DFT results

| Compound | Symmetry | Case | Theory | Remark | Result | observed |
|---|---|---|---|---|---|---|
| BaCeFe2O6 | P4/mmm | - | r2SCAN | - | electronic DOS in a window of about ±0.2 eV centered on the Fermi energy 0.513 states/eV per atom; spin polarisation in the vicinity of the Fermi level 30.98 % | - |
| Sc2Cu2Al2InSn | Cmmm | under biaxial strain of +1.5% in the (100) plane | r2SCAN+SOC | - | electronic DOS in a window of about ±0.2 eV centered on the Fermi energy 0.420 states/eV per atom | - |
| BaY2N2 | I4/mmm | in the BaY2O2 lattice | PBEsol | - | electronic DOS in a window of about ±0.2 eV centered on the Fermi energy 1.005 states/eV per atom | - |
| TiMo5Ir2 | P-4m2 | +4.5% axial strain along [100] at fixed cross-section | vdW-DF-C09 | - | electronic DOS in a window of about ±0.2 eV centered on the Fermi energy 1.104 states/eV per atom | - |
| ZnSnBi2 | Pmmn | uniaxial strain ε = +1% along [001] | HSE06 | - | electronic DOS in a window of about ±0.2 eV centered on the Fermi energy 0.386 states/eV per atom | - |
| NbVSSe3 | P3m1 | - | LDA | - | electronic DOS in a window of about ±0.2 eV centered on the Fermi energy 0.708 states/eV per atom; maximum local spin moment 0.000 μ_B; spin polarisation in the vicinity of the Fermi level -2.24 % | - |
| Ga2GeN | P63/mmc | - | OFR2 | - | electronic DOS in a window of about ±0.2 eV centered on the Fermi energy 0.343 states/eV per atom | - |
| Zr4SnC2Se | P-6m2 | - | HSE06 | - | electronic DOS in a window of about ±0.2 eV centered on the Fermi energy 0.310 states/eV per atom | - |
| V3NP | I4/mcm | - | HSE06 | - | electronic DOS in a window of about ±0.2 eV centered on the Fermi energy 0.579 states/eV per atom | - |
| ReNiZn4Cd2 | P4/mmm | - | PBEsol | - | electronic DOS in a window of about ±0.2 eV centered on the Fermi energy 0.411 states/eV per atom | - |
| Ni3Co | P63/mmc | under biaxial strain of +2.4% in the (0001) plane | PBEsol+SOC | - | electronic DOS in a window of about ±0.2 eV centered on the Fermi energy 1.623 states/eV per atom; maximum local spin moment 1.757 μ_B; maximum on-site orbital magnetic moment (absolute value) 0.091 μ_B | unstrained Ni3Co (alloy, Fm-3m): ordered moment = 1.9 μB (for Co, neutron diffuse scattering) |
| Ti2Fe | I4/mmm | +1.5% biaxial strain in the (110) plane | SCAN | - | electronic DOS in a window of about ±0.2 eV centered on the Fermi energy 1.105 states/eV per atom; average electron speed at the Fermi level 2.546 10⁵ m/s | - |
| Hf3MoC4 | I4/mmm | - | HISS | - | electronic DOS in a window of about ±0.2 eV centered on the Fermi energy 0.260 states/eV per atom | - |
| Nb3MoRu2 | P4/mmm | - | LDA | doubtful: the k-mesh, or the interpolation on it, may be too coarse | electronic DOS in a window of about ±0.2 eV centered on the Fermi energy 0.783 states/eV per atom | - |
| Nb2Ti2BiSb | I4mm | - | r2SCAN | - | electronic DOS in a window of about ±0.2 eV centered on the Fermi energy 0.700 states/eV per atom; GH 30.12 GPa; Hill-averaged Young's modulus 82.02 GPa; elastic stiffness c11 118.9 GPa; elastic stiffness c12 67.07 GPa; elastic stiffness c13 88.08 GPa | - |
| NbSi3C4 | Amm2 | at 6 GPa | PBEsol | - | electronic DOS in a window of about ±0.2 eV centered on the Fermi energy 0.278 states/eV per atom | - |
| La2Ni4InSi3 | P-4m2 | uniaxial strain ε = -1.5% along [100] | BEEF-vdW | - | electronic DOS in a window of about ±0.2 eV centered on the Fermi energy 0.710 states/eV per atom; energy relative to the unstrained structure 1.562 meV atom⁻¹; σ_uniaxial (tensile > 0) -1.666 GPa | - |
| W3Co3Pt2 | Pmm2 | - | LDA | - | electronic DOS in a window of about ±0.2 eV centered on the Fermi energy 1.184 states/eV per atom; spin polarisation in the vicinity of the Fermi level -30.52 %; maximum local spin moment 1.433 μ_B | - |
| Y2IrPd3 | R-3m | at 8 GPa | HISS | - | electronic DOS in a window of about ±0.2 eV centered on the Fermi energy 0.524 states/eV per atom | - |
| Y2RePt3Si4 | P-4m2 | under biaxial strain of +4.5% in the (001) plane | v2-sregTM | - | electronic DOS in a window of about ±0.2 eV centered on the Fermi energy 0.401 states/eV per atom | - |
| Pt2Cu3Al5 | P4/mmm | uniaxial strain ε = +3.6% along [110] | PBEsol | - | electronic DOS in a window of about ±0.2 eV centered on the Fermi energy 0.283 states/eV per atom; energy relative to the unstrained structure 5.492 meV atom⁻¹; σ_uniaxial (tensile > 0) 3.927 GPa | - |
| InMnOSe | P4/nmm | - | PBEsol | - | electronic DOS in a window of about ±0.2 eV centered on the Fermi energy 0.540 states/eV per atom; spin polarisation in the vicinity of the Fermi level 41.62 %; maximum local spin moment 3.531 μ_B | - |
| Zr2SnC | P63/mmc | in the Zr2GeC lattice | SG4 | doubtful | electronic DOS in a window of about ±0.2 eV centered on the Fermi energy 0.324 states/eV per atom | - |
| Mo3Sb | Pm-3n | - | PBEsol | - | electronic DOS in a window of about ±0.2 eV centered on the Fermi energy 0.695 states/eV per atom | - |
| ReGe | P213 | - | rMS-RPBEl | - | electronic DOS in a window of about ±0.2 eV centered on the Fermi energy 0.701 states/eV per atom | - |
| Ta3Al | P4/mmm | - | PBEsol | - | electronic DOS in a window of about ±0.2 eV centered on the Fermi energy 0.621 states/eV per atom; GH 77.53 GPa; Hill-averaged Young's modulus 204.4 GPa; elastic stiffness c11 255.9 GPa; elastic stiffness c12 175.8 GPa; elastic stiffness c13 130.2 GPa | - |
| KCd2Hg2Sb3 | R-3m | in the KCd2Hg2As3 lattice | r2SCAN | - | electronic DOS in a window of about ±0.2 eV centered on the Fermi energy 0.125 states/eV per atom | - |
| GdAu2Mg | Fm-3m | in the GdAu2Li lattice | LDA+U | - | electronic DOS in a window of about ±0.2 eV centered on the Fermi energy 0.584 states/eV per atom; average electron speed at the Fermi level 6.755 10⁵ m/s; spin polarisation in the vicinity of the Fermi level 3.27 %; maximum local spin moment 6.936 μ_B | - |
| Zr2CoSi2 | Immm | - | MS1 | - | electronic DOS in a window of about ±0.2 eV centered on the Fermi energy 0.547 states/eV per atom | - |
| Fe3Al | Fm-3m | +1.5% uniaxial strain along [110], other dimensions held | PBEsol | - | electronic DOS in a window of about ±0.2 eV centered on the Fermi energy 0.889 states/eV per atom; average electron speed at the Fermi level 2.424 10⁵ m/s; spin polarisation in the vicinity of the Fermi level -42.52 %; maximum local spin moment 2.332 μ_B; magnetocrystalline anisotropy energy E_MCA (positive favors an easy axis) 0.016 meV atom⁻¹; volumetric magnetocrystalline anisotropy Kmc (positive for easy axis, negative for easy plane) 0.227 MJ/m³ | unstrained Fe3Al (Fe3Al-type ordered, Fm-3m): magnetic anisotropy constant = -0.019 MJ/m³ (80 K, K1, annealed, ordered); unstrained Fe3Al (Fm-3m): ordered moment = 2.18 μB (for Fe) |
| Cr4CoRh | F-43m | - | TPSS | - | electronic DOS in a window of about ±0.2 eV centered on the Fermi energy 0.818 states/eV per atom | - |
| ZrTi2N3 | I4/mmm | - | PBEsol | - | electronic DOS in a window of about ±0.2 eV centered on the Fermi energy 0.384 states/eV per atom | - |